DFT results

Calculations on CsMgBeCl5 (cesium magnesium beryllium chloride) in P1 with DFT-PBEsol yield a G_VRH of 4.54 GPa, a Young's modulus (Voigt–Reuss–Hill average) of 11.33 GPa, a maximum phonon frequency at Γ (simulation cell) of 634.2 cm-1, an E_mix (ref. CsBe2Cl5 and CsMg2Cl5, both C2) of -3.440 meV per atom, a ν_H of 0.249 and a v_L (polycrystal) of 2.331 km/s.
With DFT (LDA), we obtain for Ca3SnSe4 (calcium tin selenide) in Pm-3m a G_VRH of 33.31 GPa, a Young's modulus (Voigt–Reuss–Hill average) of 83.70 GPa, a maximum phonon frequency at Γ (simulation cell) of 197.0 cm-1, a ν_H of 0.257, a v_L (polycrystal) of 4.691 km/s and a polycrystalline transverse sound velocity of 2.684 km/s.
With DFT-PBEsol, we obtain for intermetallic Ni5Cu in P4/mmm a magnetic moment of 0.5 μB/atom.
With PET-OMat-S+D3(BJ) (machine-learned potential), we obtain for AsSeBr in P3m1 a cell volume per atom of 26 Å³ per atom.
Calculations on Cd4SnSSe4 in R3m with DFT-PBEsol yield a wavenumber of the lowest-lying optical phonon at the Brillouin zone centre (negative if imaginary) of 41.36 cm-1.
With DFT-r2SCAN, we obtain for Ga6P2AsSb3 in P3m1 (+3.6% uniaxial strain along [0001]) a strain energy of 11.95 meV per atom and a stress along the uniaxial loading direction (positive for tension) of 4.238 GPa.
Calculations on intermetallic La2ScCu in P4mm with DFT-HSE06 yield a ΔH_f of 0.0 eV atom⁻¹.
Calculations on Y4S4TeSe in C2/m with HISS+SOC yield a calculated band gap E_g of 2.9 eV.
Calculations on SrCaZnAs2 in Cmc21 (+1.6% biaxial strain in the (100) plane) with DFT-r2SCAN yield a strain energy of 3.553 meV per atom and a mean in-plane normal stress in the tension-positive convention of 1.394 GPa.
Calculations on LuNbO4 (lutetium niobium oxide) in Pban with DFT-r2SCAN yield a ΔH_f of -3.4 eV atom⁻¹.
Calculations on intermetallic V2Pt3Zn in P4/mmm with r2SCAN+rVV10 yield a ΔH_f of -0.6 eV atom⁻¹.
With PET-OMat-S (machine-learned potential), we obtain for Sc3Si2 (scandium silicide) in P4/mbm a ΔH_f of -0.7 eV atom⁻¹.
With MACE-MPA-0 (machine-learned potential), we obtain for MgAgO2 in Cmmm a G_VRH of 41.70 GPa, a Young's modulus (Voigt–Reuss–Hill average) of 113.6 GPa, a ν_H of 0.362, a v_L (polycrystal) of 5.677 km/s, a polycrystalline transverse sound velocity of 2.638 km/s and a Debye characteristic temperature from elastic data of 393.3 K.
With DFT-PBEsol, we obtain for SrAgI2Br in C2 an effective mass of electrons of 0.25 m₀.
With DFT-r2SCAN, we obtain for MnRuNiAl in F-43m (+1.5% uniaxial strain along [001]) a wavenumber of the lowest-lying optical phonon at the Brillouin zone centre (negative if imaginary) of 204.1 cm-1.
With LDA (VWN), we obtain for intermetallic YPt2Al3 in P6/mmm a mean density of states in a window of roughly ±0.2 eV centred on E_F of 0.413 states/eV per atom.
Calculations on zinc-blende CdSe in F-43m (+1.5% uniaxial strain parallel to [110]) with DFT-PBEsol yield a wavenumber of the lowest-lying optical phonon at the Brillouin zone centre (negative if imaginary) of 163.9 cm-1.
Calculations on BaSb2Al2O7 in R32 (+2.4% uniaxial strain along [11-20]) with GLLB-SC yield a calculated lowest direct band-gap energy E_dir of 5.731 eV.
Calculations on MgTiN2 (magnesium titanium nitride) in R-3m with DFT-r2SCAN yield a calculated band gap E_g of 0.6 eV.
When YAlO3 (P63/mmc) is measured, the volume is 12.34 Å³/atom (diffraction). Calculations on YAlO3 (yttrium aluminum oxide) in R-3c with PET-MAD-S 1.6 (machine-learned potential) yield a cell volume per atom of 10 Å³ per atom.
With r2SCAN+rVV10+SOC, we obtain for La2YTl3Se6 (lanthanum yttrium thallium selenide) in C2/m (remark: doubtful: it includes the strain energy of another functional's geometry) an E_mix (ref. LaTlSe2 and YTlSe2, both R-3m) of 4.556 meV per atom.
With DFT-HSE06, we obtain for intermetallic SrPd7 in Fm-3m (fixed CaPd7 cell) a mean density of states in a window of roughly ±0.2 eV centred on E_F of 0.954 states/eV per atom.
Calculations on Cu2CdPbS4 (copper cadmium lead sulfide) in I-42m with DFT-PBEsol yield a cell volume per atom of 22 Å³ per atom.
Calculations on C2H2O4 in P21/c with DD-PBE0 yield a calculated band gap E_g of 7.4 eV.
Calculations on SiGe3O8 in P1 with r2SCAN+rVV10 yield a calculated band gap E_g of 4.7 eV.
Calculations on chalcopyrite-type CuPN2 with DFT-r2SCAN yield a wavenumber of the lowest-lying optical phonon at the Brillouin zone centre (negative if imaginary) of 115.9 cm-1, a mean clamped-ion dielectric constant of 6.073, an orientationally averaged refractive index in the long-wavelength limit of 2.464 and a birefringence Δn (n_e − n_o) of -0.030.
With DFT-r2SCAN, we obtain for AgSb3O6 in P2/m (remark: without LO-TO splitting) a top zone-centre optical mode of 670 cm-1.
Calculations on intermetallic YNbSn in P4/nmm with PET-MAD-S 1.6 (machine-learned potential) yield a ΔH_f of -0.6 eV atom⁻¹.
Calculations on intermetallic Sc2RuGa in P4/mmm (at 1.5 gigapascals) with DFT-PBEsol yield a mean density of states in a window of roughly ±0.2 eV centred on E_F of 0.406 states/eV per atom and an average band velocity magnitude at E_F of 5.105 10⁵ m/s.
Measurements on In2Te (phase not stated) at ambient pressure find a density of 6.47 g/cm³. With DFT-r2SCAN, we obtain for In2Te (indium telluride) in R-3m (at 6 gigapascals) an a of 4.049 Å, a unit-cell edge length c of 34.13 Å, a ρ of 7.347 g/cm3, a ⟨d_NN⟩ of 2.998 Å, a minimum first-shell coordination distance d_min of In of 2.980 Å and a maximum first-shell bond length around indium of 3.038 Å.
With DFT-r2SCAN, we obtain for OsP4 in C2221 a wavenumber of the lowest-lying optical phonon at the Brillouin zone centre (negative if imaginary) of 130.4 cm-1, a mean clamped-ion dielectric constant of 15.78 and an orientationally averaged refractive index in the long-wavelength limit of 3.973.
With HSE06+D3(BJ), we obtain for HfZrTiS6 (hafnium zirconium titanium sulfide) in P312 (fixed HfZrTiSe6 cell) a calculated lowest direct band-gap energy E_dir of 1.980 eV.